According to HSEsol, ZnTa2O6 (P42/mnm) has a high-frequency dielectric constant ε∞ of 4.72.
At the PBE+D3 level, CsCl-type caesium iodide shows a high-frequency dielectric constant ε∞ of 3.36. When it is measured, the electronic permittivity is 3.09 (CsCl type).
At the r2SCAN with independent particles and r2SCAN's gap level, Mg2Si (Fm-3m) (on the r2SCAN structure) shows a high-frequency dielectric constant ε∞ of 13.4. As measured, it has an electronic permittivity of 13.3.
At the r²SCAN level, langasite-type strontium tantalum gallium silicate shows a high-frequency dielectric constant ε∞ of 3.22.
At the r²SCAN level, layered perovskite strontium pyroniobate (Cmc2₁, orthorhombic) shows a high-frequency dielectric constant ε∞ of 4.36.
At the B3LYP level, zinc-blende silver monoiodide shows a high-frequency dielectric constant ε∞ of 4.17. Measurements on it find an electronic permittivity of 4.9 (zincblende).
According to HSE06, Sr₂CuO₂Cl₂ (SCOC) (I4/mmm, tetragonal) (r2SCAN+U relaxed structure) (remark: on the structure from r²SCAN+U) has a high-frequency dielectric constant ε∞ of 3.74. Measurements on it find an electronic permittivity of 3.8 (quoted experimental value).
At the r2SCANh level, distorted-rutile niobium(IV) oxide (I4₁/a, tetragonal) shows a high-frequency dielectric constant ε∞ of 7.48. In the lab, it shows an electronic permittivity of 7.2 (low-temperature phase (distorted rutile), in the basal plane, 298 K, IR reflectance oscillator fit).
According to HSE06+D3, BaSi2O5 (Pnma) has a high-frequency dielectric constant ε∞ of 2.59.
At the r2SCAN with independent particles and r2SCAN's gap level, chalcopyrite silver gallium disulfide (with r2SCAN cell and atomic positions) shows a high-frequency dielectric constant ε∞ of 6.49. Measurements on it find an electronic permittivity of 5.7 (optical reflectivity).
According to B3LYP, weissbergite (TlSbS2) (P-1) (remark: it relaxed far from the starting structure) has a high-frequency dielectric constant ε∞ of 5.77. In the lab, it shows an electronic permittivity of 10.732 (300 K, refractive index dispersion).
At the HSEsol level, PbCuAsS3 (Pmn21) shows a high-frequency dielectric constant ε∞ of 7.98.
At the BLYP level, α-stannous selenide (remark: it relaxed far from the starting structure) shows a high-frequency dielectric constant ε∞ of 8.53. As measured, it has an electronic permittivity of 18 (single crystal, along b, 295 K, far-infrared reflectance).
According to r²SCAN, Ba₂ZnWO₆ (barium zinc tungstate) (Fm3̄m, cubic) (r2SCAN-D4 optimized structure) has a high-frequency dielectric constant ε∞ of 4.57.
According to revPBE+D3, BeAlSiO4(OH) (P21/c) has a high-frequency dielectric constant ε∞ of 2.87.
At the HSE06 level, rock-salt SrS (Fm-3m) (on the r2SCAN+rVV10 structure) (remark: on the structure from r²SCAN+rVV10) shows a high-frequency dielectric constant ε∞ of 4.21. As measured, it has an electronic permittivity of 4.36 (rock-salt).